DFT results

Calculations on ordered Hf₀.₂Zr₀.₈Se₂ in #166 with PBEsol yield a lattice constant a of 4.949 Å, a lattice constant c of 44.93 Å, a density of 6.969 g/cm³, a mean distance to the nearest neighbour of 2.666 Å and a shortest distance between two atoms of 2.642 Å.
Calculations on TaNbWP3 in Amm2 with SevenNet-0 (machine-learned potential) yield a shear modulus (Hill average) of 67.46 GPa, a Young's modulus (Hill average) of 181.8 GPa, a highest zone-centre vibration of the computed cell of 367.1 cm⁻¹, a Poisson's ratio (Hill average) of 0.347, a longitudinal speed of sound in a polycrystal of 5.404 km/s and a transverse speed of sound in a polycrystal of 2.614 km/s.
Calculations on Zn₂AsBr(112̄0) in #160 (t_film = 6.1 Å) with PBEsol+D3(BJ) yield an electron affinity of 3.60 eV.
Calculations on a slab cut parallel to the (010) plane of TiSi (t ≈ 12 Å, outermost Ti atoms replaced with Ta) with SCAN yield a work function of 3.88 eV.
With PET-OMat-S (machine-learned potential), we obtain for ScAuGe(110) in #216 (t_film = 8.9 Å) a surface energy of 1.30 J/m2.
Calculations on ordered Ga₀.₅Al₁.₅O₃ in #146 with PBE yield a theoretical band gap of 4.87 eV. Experimentally, Ga0.5Al1.5O3 (alloy, R-3c) has a band gap of 7.88 eV (film, XPS energy-loss onset).
With RPBE, we obtain for Al₃InP₂As₂ in #1 a hole mass (harmonic mean over directions) of 0.287 m_e.
Calculations on the (110) surface of rock-salt MgS in Fm-3m (5.5 Å film) with PBE+D3(BJ) yield a theoretical smallest direct gap of 0.601 eV.
Calculations on layered LiCoO2 in R-3m with r²SCAN yield a theoretical widest gap near the Fermi level of 1.845 eV and a theoretical gap between filled and empty levels of 1.845 eV.
With WC, we obtain for B2 AlCo (remark: doubtful) a density of states within about 0.4 eV of the Fermi level of 0.423 states/eV per atom.
Calculations on In₂GaAs₂Sb in #44 with revTPSS (remark: doubtful: it includes the strain energy of another functional's geometry) yield a formation energy of -0.15 eV/atom.
With HSE06, we obtain for a sheet of GeBi2Se4 in R3m (2 layers) (remark: doubtful) a work function of 6.20 eV.
With LDA, we obtain for a gallium-for-silicon substitution (GaSi) (next to 3 Ge, 2 Si and 5 W) in ordered WGe₀.₅Si₁.₅ in #43 (1/12 substitution) a density of states within about 0.4 eV of the Fermi level of 0.193 states/eV per atom.
Calculations on a fluorine-for-oxygen substitution (FO) (next to 2 Ru) in Ba₂HfRuO₆ in #123 (F doping level: 16.7%) with HSE06 (remark: not the ground state; doubtful) yield a net spin moment of the cell of 0.999 μB and a largest spin moment on one atom of 0.775 μB.
Calculations on TaZrSe₄ in #15 with PBE+D3(BJ) yield a density of 7.254 g/cm³, a mean distance to the nearest neighbour of 2.615 Å, a lattice constant a of 12.15 Å, a lattice constant b of 7.175 Å, a lattice constant c of 6.179 Å and a β of the conventional cell of 90.28 °.
Calculations on Mo₃Ru₃Co(112̄0) in #160 (t_film = 5.4 Å) with PBEsol yield a density of states within about 0.2 eV of the Fermi level of 1.243 states/eV per atom, a spin polarisation near the Fermi level of -10.39 % and a largest spin moment on one atom of 0.959 μB.